Q: What does MS1 give for PdPtGe (F-43m, cubic)?
A: The atomic volume is 16 Å^3/atom.

Q: What does DFT (PBEsol) give for InGa3P3Sb (R3m) (-0.5% biaxial strain in the (0001) plane)?
A: The atomic volume is 23 Å^3/atom.

Q: What does DFT (PBEsol) give for SrCd2N2 (P-3m1, trigonal)?
A: The atomic volume is 16 Å^3/atom.

Task: estimate the PET-OMat-S (machine-learned potential) result for Ta4Mo3 (P6/mmm, hexagonal).
Answer: atomic volume 18 Å^3/atom

Q: What does DFT (LDA) give for K2LiSb (R3m, rhombohedral)?
A: The atomic volume is 30 Å^3/atom.

Q: What does hybrid DFT (HSE06) give for CuCd2GaS4 (I-4)?
A: The atomic volume is 22 Å^3/atom.

Task: estimate the MACE-MPA-0 (machine-learned potential) result for K2SbBr5 (C2, monoclinic).
Answer: atomic volume 45 Å^3/atom

Task: estimate the AM05 result for CsRb2NbSe3Te (Cm, monoclinic).
Answer: atomic volume 40 Å^3/atom

Task: estimate the GFN1-xTB (tight binding) result for Al4P3N (R3m, rhombohedral).
Answer: atomic volume 19 Å^3/atom

Q: What does PBE0 give for MgCd4S5 (R3m) (-2.4% biaxial strain in the (11-20) plane)?
A: The atomic volume is 24 Å^3/atom.

Q: What does DFT (PBEsol) give for LiTaPtHg (F-43m, cubic)?
A: The atomic volume is 16 Å^3/atom.

Task: estimate the mBEEF result for Hf2ZnN (R-3m, rhombohedral).
Answer: atomic volume 15 Å^3/atom

Task: estimate the vdW-DF3-opt2 result for Sr2MgAlIn2 (P1, triclinic).
Answer: atomic volume 28 Å^3/atom

Task: estimate the hybrid DFT (HSE06) result for InGeBi (Cm).
Answer: atomic volume 26 Å^3/atom

Task: estimate the OFR2 result for Zr4TiIn (P4/mmm, tetragonal).
Answer: atomic volume 22 Å^3/atom

Q: What does DFT (PBEsol) give for Ca3GeO5 (P-43m, cubic)?
A: The atomic volume is 14 Å^3/atom.

Measurements on OsO4 (C2) at ambient pressure find a volume of 16.43 Å³/atom (diffraction).
Q: What does optB88-vdW give for OsO4 (I-42m) (at 6 GPa)?
A: The atomic volume is 13 Å^3/atom.

Task: estimate the r2SCAN+D3(BJ) result for HfSe2 (R-3m, rhombohedral) (at 2 GPa).
Answer: atomic volume 24 Å^3/atom

Task: estimate the optB88-vdW result for KIrS2 (P-3m1, trigonal).
Answer: atomic volume 21 Å^3/atom

Q: What does OFR2 give for Ta2VRh (P4/mmm, tetragonal)?
A: The atomic volume is 15 Å^3/atom.

Q: What does Stillinger-Weber (force field) give for ordered ZnS0.5Se0.5 (I-42d, tetragonal) (+1% (110) biaxial strain)?
A: The atomic volume is 22 Å^3/atom.

Task: estimate the MS-B86bl result for ScO (P63/mmc, hexagonal).
Answer: atomic volume 11 Å^3/atom

Task: estimate the rVV10 result for InGaSe2Te (Cm, monoclinic) (-1.5% (001) biaxial strain).
Answer: atomic volume 29 Å^3/atom

Task: estimate the BEEF-vdW result for LiKMoO4 (I-4, tetragonal).
Answer: atomic volume 20 Å^3/atom

Experimentally, La2Zr2O7 (Fd-3m) has a volume of 14.35 Å³/atom (diffraction).
Q: What does r2SCAN+D3(BJ)-ATM give for La2Zr2O7 (C2/m)?
A: The atomic volume is 18 Å^3/atom.

Q: What does DFT (PBEsol) give for ordered CaCdSi0.25Ge0.75 (I4mm, tetragonal)?
A: The atomic volume is 23 Å^3/atom.

Q: What does DFT (r2SCAN) give for MgZn2F6 (P-31m, trigonal)?
A: The atomic volume is 11 Å^3/atom.

Experimentally, CdTe (F-43m) has a volume of 34.01 Å³/atom (diffraction).
Task: estimate the PET-OMat-S (machine-learned potential) result for zinc-blende CdTe (F-43m).
Answer: atomic volume 36 Å^3/atom

Q: What does DFT (PBEsol) give for Ti4CoCu3 (P4mm, tetragonal)?
A: The atomic volume is 14 Å^3/atom.

Task: estimate the DFT (PBEsol) result for BaSr2Mn2O8 (R3m, rhombohedral).
Answer: atomic volume 14 Å^3/atom

Q: What does hybrid DFT (HSE06) give for In7P2As2Sb3 (R3m, rhombohedral) (uniaxial strain ε = +1.2% along [0001])?
A: The atomic volume is 31 Å^3/atom.

Task: estimate the DFT (r2SCAN) result for Cd2OS (P3m1, trigonal) (at 1 GPa).
Answer: atomic volume 20 Å^3/atom